[r2SCANh] Cu₉Al₂₇As₁₇NSe₁₈ [Pmm2, No. 25]: calculated band gap E_g = 1.65 eV
[HSE06] FeSbSe [P2₁/c, No. 14]: calculated band gap E_g = 1.17 eV
[HSE06] Tl₂Te₃ [Cc, No. 9]: calculated band gap E_g = 0.73 eV; vs experiment: Tl2Te3 (C2/c): band gap 0.7 eV (single crystal, conductivity and Hall effect)
[r2SCAN] Zr₂Ir₃In₂ [R3̄m, No. 166]: calculated band gap E_g = 0.00 eV
[HSE06+D3] K₃P [P6₃/mmc, No. 194]: calculated band gap E_g = 0.99 eV
[r2SCAN] DyCr₄Al₈ [I4/mmm, No. 139] (remark: 4f levels left out): calculated band gap E_g = 0.00 eV
[HSE06] BaSn₂P₂ [R3̄m, No. 166]: calculated band gap E_g = 0.18 eV
[HSE06] Ba₂DyBiO₆ [Fm3̄m, No. 225] (remark: 4f levels left out): calculated band gap E_g = 3.75 eV